Simulation summary

TiNbSi4 (F222), under biaxial strain of +1.5% in the (100) plane; revPBE; theoretical energy gap: 0.00 eV
Sr2Zr2Se3Te3 (Amm2); DFT (PBE); D(E) averaged from about 0.2 eV below to about 0.2 eV above EF: 0.213 states/eV per atom
TaAs (I41md), -1.5% biaxial strain in the (110) plane; PET-OMat-S (machine-learned potential) (remark: without LO-TO splitting); highest optical phonon frequency at Γ: 275 cm-1 [experiment: unstrained TaAs (non-centrosymmetric body-centred tetragonal, I41md): highest zone-centre phonon 260.9 cm⁻¹ (single crystal, 300 K, polarized Raman scattering)]
Ca2NF (P-3m1); r2SCAN meta-GGA (remark: doubtful); mh* (harmonic average over directions): 1.405 m₀
rock-salt HfC (Fm-3m); r2SCAN meta-GGA; D(E) averaged from about 0.2 eV below to about 0.2 eV above EF: 0.120 states/eV per atom; polycrystalline shear modulus in the Voigt-Reuss-Hill approximation: 199.2 GPa; Hill Young's modulus EH: 473.5 GPa; c11: 537.1 GPa; c12: 111.6 GPa; c44: 190.6 GPa [experiment: shear modulus 186 GPa (average shear modulus), Young's modulus 424 GPa (rock salt), C11 500 GPa (B1 NaCl, 298 K), C12 114 GPa (B1 NaCl, 298 K), C44 180 GPa (B1 NaCl, 298 K)]
BAl2N3 (P3m1), pressure: 12 GPa; DFT (PBEsol); unit-cell edge length a: 2.889 angstrom; length of lattice vector c: 7.108 angstrom; density ρ: 3.451 g/cm3; average nearest-neighbor distance: 1.698 angstrom; minimum first-shell coordination distance d_min of N: 1.506 angstrom; longest N bond length in the first coordination shell: 1.856 angstrom
CdSi4 (Fmmm); DFT (PBE) (remark: doubtful: it includes the strain energy of another functional's geometry); formation enthalpy: 0.36 eV/atom
face-centered cubic rhodium, pressure: 7.5 GPa; GFN1-xTB (tight binding); volume: 13.7 A^3/atom [experiment: Rh (Fm-3m) at ambient pressure: volume 13.75 Å³/atom (diffraction)]
InVTe3 (P3m1), +1% biaxial strain in the (0001) plane; PBE+D3(BJ); D(E) averaged from about 0.2 eV below to about 0.2 eV above EF: 0.642 states/eV per atom; near-EF spin polarization: 93.32 %; maximum site-projected spin moment: 1.973 Bohr magnetons; E_strain: 1.206 meV/atom; mean in-plane stress (negative in compression): 0.730 GPa
ZB gallium arsenide; GFN1-xTB (tight binding); volume: 24.1 A^3/atom [experiment: volume 22.59 Å³/atom (diffraction)]
SnSi5Ge6 (Cm); rev-vdW-DF2 (remark: doubtful); effective mass of electrons: 0.27 m₀
orthorhombic lanthanum tantalate; DFT (PBE) (remark: doubtful); mh* (harmonic average over directions): 2.734 m₀
Hf2NbVO8 (Cmm2); MACE-MPA-0 (machine-learned potential); volume: 12.3 A^3/atom
CdZnSe2 (R3m), under biaxial strain of +4.5% in the (0001) plane; PW91; minimum optical phonon frequency ω_min at the Γ point (imaginary modes negative): 40.87 cm-1
Sn4C9Si3 (P3m1), pressure: 6 GPa; rVV10; D(E) averaged from about 0.4 eV below to about 0.4 eV above EF: 0.165 states/eV per atom
Hf2ZrS6 (P-3m1), under +3% shear between [11-20] and [1-100]; optB88-vdW; theoretical energy gap: 0.84 eV
CoNi3Ge8 (P4/mmm); DFT-LDA; formation enthalpy: -0.25 eV/atom
SrMg2N2 (P-3m1), under biaxial strain of -3.6% in the (0001) plane; DFT (PBE); minimum optical phonon frequency ω_min at the Γ point (imaginary modes negative): 131.8 cm-1; average electronic part of the relative permittivity: 6.160; n∞ (orientational average): 2.482
Sn2Ge2Se3Te (Pm), under +3.38% shear between [010] and [001]; GW (G₀W₀@PBE); theoretical energy gap: 0.81 eV
Ti2Si3C3Sn2 (R3m); DFT-LDA; D(E) averaged from about 0.2 eV below to about 0.2 eV above EF: 0.656 states/eV per atom; near-EF spin polarization: 5.65 %; maximum site-projected spin moment: 0.379 Bohr magnetons
HfSnSSe3, atomically thin sheet, under an in-plane biaxial strain of -1.5%; DFT (PBE); E_vac − EF: 5.77 eV
HfSnSe2Te2, sheet; AM05; D(E) averaged from about 0.2 eV below to about 0.2 eV above EF: 0.260 states/eV per atom
Sr2AlBiO6 (P4/mmm); DFT (PBE); formation enthalpy: -2.23 eV/atom
wurtzite zinc sulfide (P6_3mc); PET-OMat-S (machine-learned potential); energy per atom referenced to the P3m1 structure: 1.96 meV/atom